{"compound": "Ta2MgS4", "space_group": "No. 44", "system": "4 GPa", "method": "DFT (LDA)", "volume [Å³ per atom]": 17.0}
{"compound": "Ba2MoAgO6", "space_group": "C2/m", "method": "r²SCAN-L", "density of states within about 0.2 eV of the Fermi level [states/eV per atom]": 0.340}
{"compound": "BiNiPd6", "space_group": "No. 123", "method": "DFT-r2SCAN", "remark": "doubtful; without LO-TO splitting", "top optical phonon [cm⁻¹]": 207}
{"compound": "Al4BP5", "space_group": "No. 119", "method": "GFN1-xTB (tight binding)", "volume [Å³ per atom]": 19.5}
{"compound": "MgSn2As2", "space_group": "R-3m", "method": "AM05", "elastic constant C33 [GPa]": 71.16, "elastic constant C44 [GPa]": 35.37, "Poisson's ratio (Hill average)": 0.260, "longitudinal speed of sound in a polycrystal [km/s]": 4.035, "transverse speed of sound in a polycrystal [km/s]": 2.298, "elastic Debye temperature [K]": 262.9}
{"compound": "Mg4PbSSe4", "space_group": "No. 160", "method": "DFT-PBEsol", "volume [Å³ per atom]": 21.2}
{"compound": "Sn2Ga4FeSc2", "space_group": "No. 139", "system": "+1.5% (001) biaxial strain, out-of-plane dimension fixed", "method": "r²SCAN+SOC", "remark": "doubtful", "density of states within about 0.2 eV of the Fermi level [states/eV per atom]": 0.252}
{"compound": "PbGe3Si14C2", "space_group": "No. 6", "system": "(100)-plane biaxial strain: +1%", "method": "PET-MAD-S 1.6 (machine-learned potential)", "energy relative to the unstrained cell [meV/atom]": 2.509, "mean in-plane stress, positive in tension [GPa]": 1.925}
{"compound": "Ni3WV3Si5", "space_group": "No. 160", "method": "PBEsol+DMFT", "largest lasting moment of a d shell in the paramagnet [μB]": 0.610, "largest instantaneous moment of a d shell [μB]": 2.008, "mass enhancement of the quasiparticles": 1.461}
{"compound": "Zn4HgSSe4", "space_group": "No. 119", "method": "Stillinger-Weber (force field)", "shear modulus (Hill average) [GPa]": 26.42, "Young's modulus (Hill average) [GPa]": 69.91, "elastic constant C11 [GPa]": 99.15, "elastic constant C12 [GPa]": 42.83, "elastic constant C13 [GPa]": 52.84, "elastic constant C33 [GPa]": 96.86}
{"compound": "Sn4Cu", "space_group": "No. 152", "method": "DFT-PBEsol", "volume [Å³ per atom]": 23.6}
{"compound": "tetradymite-type Bi2SeTe2", "method": "rVV10", "shear modulus (Hill average) [GPa]": 19.67, "Young's modulus (Hill average) [GPa]": 49.64, "elastic constant C11 [GPa]": 72.22, "elastic constant C12 [GPa]": 20.04, "elastic constant C13 [GPa]": 23.80, "elastic constant C33 [GPa]": 41.64}
{"compound": "rock-salt ZrC", "space_group": "No. 225", "lab value": "volume = 12.98 Å³/atom (298 K, diffraction)", "method": "DFT-r2SCAN", "volume [Å³ per atom]": 13.1}
{"compound": "Cu2AgCl4", "space_group": "No. 111", "system": "1 GPa", "method": "vdW-DF-cx", "density of states within about 0.2 eV of the Fermi level [states/eV per atom]": 1.031}
{"compound": "Sn2PtS6", "space_group": "C2/m", "method": "HSE06+D3", "computed smallest direct gap [eV]": 2.499}
{"compound": "Al3CoCu2", "space_group": "No. 123", "method": "DFT-HSE06", "computed band gap [eV]": 0.00}
{"compound": "Ta2O5", "space_group": "No. 62", "method": "DFT-r2SCAN", "remark": "doubtful: the result may have an error that comes from the set-up or the analysis", "mean distance from the Ta site to its first shell of neighbours [Å]": 1.953}
{"compound": "Co3Pt", "space_group": "I4/mmm", "system": "-3% uniaxial strain along [001]", "method": "MACE-MPA-0 (machine-learned potential)", "energy relative to the unstrained cell [meV/atom]": 8.029, "uniaxial stress, positive in tension [GPa]": -6.688}
{"compound": "rhombohedral NbKO3", "space_group": "No. 160", "system": "[11-20]–[1-100] shear strain: +0.75%", "method": "DFT-HSE06", "mean electron mass [electron masses]": 0.81}
{"compound": "CuGe4Se3Te2", "space_group": "No. 107", "system": "2 GPa", "method": "DFT-r2SCAN", "volume [Å³ per atom]": 22.3}
{"compound": "Ca4PbO5", "space_group": "I4", "method": "SevenNet-0 (machine-learned potential)", "remark": "without LO-TO splitting", "top optical phonon [cm⁻¹]": 395}
{"compound": "WLaMg2O6", "space_group": "No. 146", "method": "mBEEF", "computed band gap [eV]": 0.00}
{"compound": "Ag14RhCo", "space_group": "No. 65", "method": "HSE12s", "net moment [μB per atom]": 0.13}
{"compound": "SnNi2Pd", "space_group": "No. 123", "method": "DFT-PBEsol", "lowest optical phonon at the zone centre (negative if imaginary) [cm⁻¹]": 119.5}
{"compound": "Ga2TeSe", "space_group": "No. 46", "system": "(001)-plane biaxial strain: +3%", "lab value": "GaTe0.5Se0.5 (alloy, monoclinic, C2/m): band gap = 1.8 eV (nanostructure, photoluminescence)", "method": "rMS-RPBEl", "computed smallest direct gap [eV]": 0.282}
{"compound": "Fe2CuIO6", "space_group": "No. 146", "method": "DFT-HSE06", "remark": "not the ground state", "net moment [μB per atom]": 1.00}
{"compound": "CoFe4Ta5", "space_group": "No. 123", "method": "PBEsol+SOC", "net moment [μB per atom]": 0.52}
{"compound": "GdOH", "space_group": "No. 166", "method": "DFT-PBEsol", "remark": "doubtful", "mean electron mass [electron masses]": 3.99}
{"compound": "MgSiS3", "space_group": "No. 15", "method": "DFT-PBEsol", "computed smallest direct gap [eV]": 2.014}
{"compound": "Sn2Sc6C", "space_group": "No. 164", "method": "BEEF-vdW", "energy of formation [eV per atom]": -0.58}
{"compound": "W2V5", "space_group": "No. 166", "system": "in the Ta5W2 lattice", "method": "DFT-r2SCAN", "mean distance to the nearest neighbour [Å]": 2.731, "mean distance from the V site to its first shell of neighbours [Å]": 2.959}
{"compound": "Cr2VZr2N5", "space_group": "No. 160", "system": "in the Ti2VCr2N5 lattice", "method": "DFT-PBEsol", "net moment [μB per atom]": 0.38}